Mg6SeS2Te3 (P31m) was studied in MACE-MPA-0+D3(BJ) (machine-learned potential), where its mean atomic volume equals 28.2 Å³/atom.

In experiments on C34H44 (P-1) at ambient pressure, the volume is 8.63 Å³/atom (223 K, diffraction). C34H44 (P-1) (at 1 GPa) was studied in rVV10 (remark: doubtful: the cell isn't fully relaxed), where its mean atomic volume equals 7.7 Å³/atom.

InGa3As2Bi2 (Pmm2) was studied in DFT-PBEsol, where its mean atomic volume equals 28.4 Å³/atom.

Within MACE-MPA-0 (machine-learned potential), Co₂PdFe₄ (I4mm, no. 107) is found to have a mean atomic volume of 12.3 Å³/atom.